Calculated properties

compound	symmetry	case	experiment	method	remark	result
Heusler Ni2MnSn	Fm-3m	(110) slab, slab thickness = 8.4 Å	-	r2SCAN	doubtful: it includes the strain energy of another functional's geometry	surface energy per unit area 1.29 J m-2
triclinic As3PNb4O16	P1	-	-	PBE	-	theoretical band gap 2.40 eV
orthorhombic SrHfO3	Pnma	(001) slab, slab thickness = 5.7 Å	SrHfO3 (Pnma): band gap 6.1 eV (film, spectroscopic ellipsometry)	PBE	-	theoretical band gap 3.24 eV
monoclinic W2Mo5	C2/m	(001) slab, slab thickness = 10.5 Å	-	PBE	-	average nearest-neighbor distance 2.632 Å; extent of the slab's atomic coordinates along the surface normal 9.301 Å; minimum interatomic distance 2.576 Å
trigonal Sn3SSe2	P-3m1	(10-10) slab, slab thickness = 14.4 Å	-	LDA	-	E_vac − E_VBM 4.73 eV
zinc-blende ZnS	-	(110) slab, slab thickness = 9.5 Å	ionisation energy 7.5 eV ((110) face, photoemission)	WC	-	E_vac − E_VBM 6.02 eV
Al2InGaTeSe3	Cm	-	-	PBE+D3(BJ)	doubtful	electron band mass 0.34 m_e
monoclinic Ag2CdSn	P2_1/m	(010) slab, slab thickness = 9.6 Å	-	PET-MAD-S 1.6 (machine-learned potential)	-	surface energy per unit area 0.64 J m-2
rhombohedral TaAl	R-3m	(10-10) slab, slab thickness = 5.1 Å	-	PET-OMat-S (machine-learned potential)	-	surface energy per unit area 1.69 J m-2
orthorhombic In2GaP3	Imm2	-	-	LDA	-	V/N 23.0 Å³/atom
monoclinic BiSb3Se4Te2	Pm	atomically thin sheet, layer count 2	-	SCAN	doubtful	E_vac − E_CBM 4.83 eV
MnZn	Pm-3m	(110) surface, 6.2 Å film	-	PBE	doubtful: it includes the strain energy of another functional's geometry	surface energy per unit area 1.53 J m-2